DFT results

Calculations on CdSnCs2I6 in P4/m (biaxial ε∥ = -0.75%, (100) plane) with AM05 (remark: doubtful: it includes the strain energy of another functional's geometry) yield a total energy per atom referenced to zero strain of -1.027 meV/atom. With WC, we obtain for CuNiCo in Imm2 a density of states N(E) averaged over approximately EF ± 0.2 eV of 1.169 states/eV per atom, an average Fermi velocity of 2.349 10⁵ m/s, an electron spin polarization in an energy window around EF of -72.75 % and a maximum local spin moment of 1.630 μ_B. With GGA-PBE, we obtain for a 2D sheet of ordered MoSe0.5Te1.5 (+0.5% uniaxial strain along the shortest lattice vector) an in-plane transverse strain of -0.116 %. With PBE+D3(BJ), we obtain for SiO2 in P6222 a calculated electronic band gap of 6.09 eV. When SiO2 (amorphous, fused silica) is measured, the band gap is 8.9 eV. With rev-vdW-DF2, we obtain for AlB3N4 in Pm ([100] axis strained uniaxially by +2%) a calculated electronic band gap of 2.89 eV. Calculations on Sn3Ag2Au3Pd4 in P-3m1 with r²SCAN yield a formation energy from the elements of -0.23 eV/atom. Calculations on Al4NiCo3 in R3 ([11-20] axis strained uniaxially by -1%) with GGA-PBE yield a lattice parameter a of 6.515 Å, a c-axis lattice parameter of 7.979 Å, a volumetric mass density of 5.873 g cm⁻³, a mean nearest-neighbour (NN) spacing of 2.391 Å, a minimum first-shell distance around Co of 2.377 Å and a longest Co–neighbour distance in the first coordination sphere of 2.896 Å. With PET-MAD-S 1.6 (machine-learned potential), we obtain for Ru (biaxial ε∥ = +2.25%, (0001) plane) an average volume per atom of 14.0 A^3/atom. Experiment gives unstrained Ru (P63/mmc) a volume of 13.57 Å³/atom (diffraction). Calculations on HfZrTi2N4 in Cmmm (+4.5% biaxial strain in the (001) plane) with r²SCAN yield a density of states N(E) averaged over approximately EF ± 0.2 eV of 0.460 states/eV per atom, a total energy per atom referenced to zero strain of 69.80 meV/atom and an average of the two in-plane principal stresses (tension taken as positive) of 21.71 GPa. Calculations on ZnNi in R-3m with LAK yield a density of states N(E) averaged over approximately EF ± 0.2 eV of 0.742 states/eV per atom, an average Fermi velocity of 4.355 10⁵ m/s and a total-energy difference E − E_P4/mmm of 132.3 meV/atom. With PET-OMat-S (machine-learned potential), we obtain for MgTiO3 in R3m a lowest Γ-point phonon frequency excluding acoustic modes (imaginary reported as negative) of -102.9 1/cm. Calculations on alpha-quartz GeO2 in P3221 with HSE06@PBE yield a calculated Eg (direct) of 5.119 eV. When it is measured, the band gap is 6.6 eV (hexagonal, quartz type). With GGA-PBE, we obtain for ordered Hf0.5Ti0.5VO4 in P2 a density of states N(E) averaged over approximately EF ± 0.4 eV of 0.387 states/eV per atom, an electron spin polarization in an energy window around EF of 97.41 % and a maximum local spin moment of 1.076 μ_B. With GGA-PBE, we obtain for Cs2Ge2Cl3Br3 in P-4m2 a volumetric mass density of 3.803 g cm⁻³, a mean nearest-neighbour (NN) spacing of 2.946 Å, a lattice parameter a of 5.494 Å, a c-axis lattice parameter of 10.96 Å and an average Ge-site bond length (6 nearest neighbors) of 2.744 Å. With r²SCAN, we obtain for WNb3O8 in P2/m (biaxial ε∥ = +1%, (001) plane) an average volume per atom of 11.7 A^3/atom. Calculations on D022 TaAl3 in I4/mmm (+2% uniaxial strain along [110], other dimensions held) with PET-OMat-S (machine-learned potential) yield a lowest Γ-point phonon frequency excluding acoustic modes (imaginary reported as negative) of 165.1 1/cm. Calculations on AlCuPt2 in P4/mmm (biaxial ε∥ = +0.5%, (100) plane) with GGA-PBE yield a density of states N(E) averaged over approximately EF ± 0.2 eV of 0.202 states/eV per atom, an average Fermi velocity of 5.788 10⁵ m/s, a total energy per atom referenced to zero strain of 0.581 meV/atom and an average of the two in-plane principal stresses (tension taken as positive) of 1.369 GPa. Calculations on SnHfSSe3 in P3m1 with PBE+D3(BJ) (remark: doubtful: the gap is so narrow that the bands may be inverted) yield an orientationally averaged effective hole mass (harmonic average) of 0.269 m0. With GGA-PBE, we obtain for diamond cubic Si in Fd-3m a polycrystalline longitudinal sound velocity of 8.681 km/s, a polycrystalline shear wave velocity of 5.241 km/s and a θD^el of 630.9 K. In experiments on it, the longitudinal speed of sound is 8490 m/s (typical value), the transverse speed of sound is 5.34 km/s and the Debye temperature is 645 K (single crystal, 280 K). With PET-OMAD-S (machine-learned potential), we obtain for NbNiSi in F-43m a lowest Γ-point phonon frequency excluding acoustic modes (imaginary reported as negative) of 256.5 1/cm. With r2SCAN+rVV10, we obtain for ordered Ge0.25Si0.75 in C2 (remark: doubtful) a density of states N(E) averaged over approximately EF ± 0.2 eV of 0.057 states/eV per atom. With PET-MAD-S 1.6+D3(BJ) (machine-learned potential), we obtain for ordered AlSe0.5S0.5 in P-6m2 a formation energy from the elements of -0.93 eV/atom. With DFT-LDA, we obtain for Ag2GaFeTe4 in I-4 (on the lattice of Ag2GaAlTe4) a net magnetic moment μ of 0.44 Bohr magnetons per atom. With BLYP, we obtain for zinc-blende SnC in F-43m (+1.6% uniaxial strain along [110], other dimensions held) a total energy per atom referenced to zero strain of 2.915 meV/atom and a stress along the uniaxial loading direction (positive for tension) of 3.181 GPa. With Stillinger-Weber (force field), we obtain for Cd3ZnTe4 in P3m1 (remark: without LO-TO splitting) an ω_max(Γ) of 261 1/cm. Calculations on PdCoMn in I4mm with PET-OMat-S (machine-learned potential) yield an incompressibility of 143 GPa. Calculations on ordered Ru2Ge0.5Si0.5 in P-6m2 (under 6 GPa pressure) with DFT-LDA yield a density of states N(E) averaged over approximately EF ± 0.2 eV of 1.361 states/eV per atom. Calculations on NaPbI3 in Pm-3m with BLYP yield an average volume per atom of 55.0 A^3/atom. With r²SCAN, we obtain for ordered Hf0.25Zr0.75S2 in I-42m a calculated electronic band gap of 1.28 eV. Calculations on SnCe3O8 in C2/m with HSE03 yield a calculated electronic band gap of 3.07 eV. Calculations on SiSe2 in I-42d with revPBE yield an orientationally averaged effective hole mass (harmonic average) of 1.166 m0. With PBE+D3(BJ), we obtain for ZnSnO2 in P4mm (remark: doubtful) an electron effective mass m* of 0.32 m0.